Simulation summary

Mo6RhAl (Pm-3); r2SCAN+SOC; volume: 15 Å³ per atom
RhPdAs (P4/nmm); SOGGA11; volume: 16 Å³ per atom
Ni2CuGa (P4/mmm); AM05; volume: 11 Å³ per atom
RbNaO (F-43m); DFT (LDA); volume: 19 Å³ per atom
orthorhombic tridymite (SiO2) (C2221), biaxially strained by -0.5% in the (001) plane; hybrid DFT (HSE06); volume: 15 Å³ per atom [expt.: unstrained SiO2 (C2221): volume = 15.08 Å³/atom (diffraction)]
CoRu7 (Fm-3m); DFT-PBEsol; volume: 13 Å³ per atom
W2CuGa (Pmmm); hybrid DFT (HSE06); volume: 15 Å³ per atom
MgYNi2Ga2 (P-3m1); DFT-PBEsol; volume: 16 Å³ per atom
Ta4Ni3 (P6/mmm); EAM (force field); volume: 15 Å³ per atom
TlSrSCl (R3m); DFT (LDA); volume: 28 Å³ per atom
1T-SnSe2 (P-3m1); PET-MAD-S 1.6+D3(BJ) (machine-learned potential); volume: 26 Å³ per atom [expt.: volume = 25.73 Å³/atom (diffraction)]
MgGeSb2 (I-42d), under 1.5 GPa; DFT (r2SCAN); volume: 30 Å³ per atom
ordered In0.5Ga0.5MoO4 (P-3m1); DFT (r2SCAN); volume: 17 Å³ per atom
delta-WN (P-6m2); vdW-DF2; volume: 11 Å³ per atom [expt.: volume = 10.23 Å³/atom (diffraction)]
SnGe (F-43m); GFN1-xTB (tight binding); volume: 28 Å³ per atom
B4PAs2Sb (Pmm2), biaxially strained by +1% in the (100) plane; DFT-PBEsol; volume: 14 Å³ per atom
HfTaO4 (I41md); hybrid DFT (HSE06); volume: 12 Å³ per atom
In2B3P4As (R3m); HSE12s; volume: 16 Å³ per atom
Mg3Pt2Cu (Cmmm); vdW-DF-cx; volume: 16 Å³ per atom
PtNiSi (P3m1), +2.4% axial strain in the [1-100] direction; hybrid DFT (HSE06); volume: 13 Å³ per atom
SrCa3Pt (Pm-3m); BEEF-vdW; volume: 39 Å³ per atom
ordered Cd0.75Zn0.25S0.5Te0.5 (P3m1), under 4.5 GPa; PET-MAD-S 1.6 (machine-learned potential); volume: 26 Å³ per atom
NbTiCN (P2/m); DFT (r2SCAN); volume: 10 Å³ per atom
LiVTe2 (P63/mmc); LAK; volume: 23 Å³ per atom